orthorhombic CuSc2O4 (P2_12_12_1, No. 19) / DFT-r2SCAN / volume: 11.4 Å³ per atom
Ba2SiAs4 (I-42d) / r2SCAN+rVV10 / volume: 28.6 Å³ per atom
orthorhombic CaMnTiN3 (Imm2, No. 44) / DFT-r2SCAN / volume: 11.6 Å³ per atom
rhombohedral Hf2NbCrC4 (R-3m, No. 166) / DFT-r2SCAN / volume: 11.3 Å³ per atom
triclinic B2N2Se (P1, No. 1) / DFT-r2SCAN / volume: 18.2 Å³ per atom
monoclinic HfP2Se6 (C2, No. 5) / r2SCAN+rVV10 / volume: 27.2 Å³ per atom
cubic Th3TlC (Pm-3m, No. 221) / DFT-r2SCAN / volume: 26.4 Å³ per atom
monoclinic Ag3AlP2 (P2, No. 3) / r2SCAN+rVV10 / volume: 18.7 Å³ per atom
trigonal MnWO4(SeO3) (P-3, No. 147) / HSE06+D3 / volume: 12.7 Å³ per atom
Co2Zn3Sb4 (C2/m) / r2SCAN+rVV10 / volume: 20.2 Å³ per atom
monoclinic CrHfO5 (C2, No. 5) / r2SCAN+rVV10 / volume: 12.7 Å³ per atom
trigonal Sc6Ge (P-31m, No. 162) / DFT-r2SCAN / volume: 24.7 Å³ per atom
monoclinic Lu4Cu4Mn3FeSc4O20 (Cm, No. 8) / r2SCAN+U / volume: 12.5 Å³ per atom
Cu3WO5 (Pc) / r2SCAN+U / volume: 11.7 Å³ per atom
NbVO5 (P42/m) / DFT-r2SCAN / volume: 12.4 Å³ per atom
monoclinic GaNbSbO5 (C2/c, No. 15) / r2SCAN+rVV10 / volume: 12.5 Å³ per atom
CaMo (P4/nmm) / DFT-r2SCAN / volume: 28.9 Å³ per atom
triclinic FePtInO5 (P1, No. 1) / r2SCAN+U / volume: 11.2 Å³ per atom
hexagonal BaV2O2F8 (P622, No. 177) / DFT-HSE06 / volume: 22.2 Å³ per atom
cubic ScTi3O6 (I2_13, No. 199) / r2SCAN+U / volume: 11.2 Å³ per atom
tetragonal Ta10Au (I4/mmm, No. 139) / DFT-r2SCAN / volume: 18.0 Å³ per atom
chalcopyrite copper gallium selenide / r2SCAN+rVV10 / volume: 21.5 Å³ per atom [measured: volume 21.76 Å³/atom (293 K, diffraction)]
orthorhombic RhPS (Pca2_1, No. 29) / DFT-r2SCAN / volume: 15.2 Å³ per atom
hexagonal La2CoSb3 (P6_3/mmc, No. 194) / r2SCAN+rVV10 / volume: 27.6 Å³ per atom
triclinic Au3SbSe4 (P-1, No. 2) / r2SCAN+rVV10 / volume: 24.4 Å³ per atom
monoclinic Cs8TeSe3 (Pm, No. 6) / DFT-r2SCAN / volume: 46.9 Å³ per atom
monoclinic Mg3MnScN4 (Cm, No. 8) / DFT-HSE06 / volume: 12.4 Å³ per atom
Lu5Cu3O12 (Pc) / r2SCAN+U / volume: 12.4 Å³ per atom
monoclinic YAu3O6 (C2/c, No. 15) / DFT-r2SCAN / volume: 13.5 Å³ per atom
Ni3SnTe4 (C2/m) / r2SCAN+rVV10 / volume: 21.1 Å³ per atom
tetragonal BaY2Bi2O (P4/mmm, No. 123) / r2SCAN+rVV10 / volume: 29.2 Å³ per atom
CuF (I4/mmm) / DFT-r2SCAN / volume: 13.7 Å³ per atom